First-principles data

Task: estimate the PBEsol result for L10 GaMn in #123 (+3% [110] uniaxial strain, lateral dimensions fixed) (remark: not the ground state; doubtful).
Answer: energy relative to the unstrained cell -1.584 meV/atom

Task: estimate the PBEsol result for NaBiTi2O6 in C2/c.
Answer: transverse speed of sound in a polycrystal 2.196 km/s and elastic Debye temperature 294.6 K

Task: estimate the PBEsol result for SnTa2O6 in #12 ((001) in-plane biaxial strain of -2.4%).
Answer: volume 14.0 Å³ per atom
When unstrained SnTa2O6 (Cc) is measured, the volume is 12.85 Å³/atom (diffraction).

Q: What does PBEsol give for AuIn2SnBi in P3m1?
A: The energy of formation is -0.04 eV per atom.

Task: estimate the HSE06 result for Pt6Ta7 in #166.
Answer: density of states within about 0.4 eV of the Fermi level 0.505 states/eV per atom

Q: What does SCAN give for ZnCd3Se4 in #160?
A: The calculated smallest direct gap is 0.957 eV.

Q: What does r²SCAN+rVV10 give for WAu4 in I4/m?
A: The energy of formation is 0.44 eV per atom.

Q: What does rVV10 give for C9H5N in #2?
A: The hole mass (harmonic mean over directions) is 2.870 m_e.

Task: estimate the BLYP result for SnHgCu2Te4 in #5.
Answer: energy relative to the I-42m order 2.936 meV/atom

Task: estimate the mBEEF result for Cu2Pt3Ba in #191 (ε_[0001] = +1.2%, uniaxial).
Answer: calculated band gap 0.00 eV

Task: estimate the PET-OMat-S (machine-learned potential) result for ZnPb5S2Te4 in #8.
Answer: energy of formation -0.38 eV per atom

Q: What does PET-OMat-S (machine-learned potential) give for Al3Ni4La in #166?
A: The bulk modulus is 107 GPa.

Q: What does PBEsol give for Ni3PtFe3Mn in #8 (strained +2.4% in shear between [010] and [001]) (remark: not the ground state)?
A: The net moment is 1.47 μB per atom.

Task: estimate the PET-OMat-S (machine-learned potential) result for PdTi in #123.
Answer: volume 15.9 Å³ per atom
Experimentally, PdTi (Pm-3m) has a volume of 16.08 Å³/atom (diffraction).

Q: What does AM05 give for Sn2CuNi8Pt in #156?
A: The density of states within about 0.4 eV of the Fermi level is 1.202 states/eV per atom.

Task: estimate the r2SCAN result for LuLaGeN2O2 in #156.
Answer: volume 16.6 Å³ per atom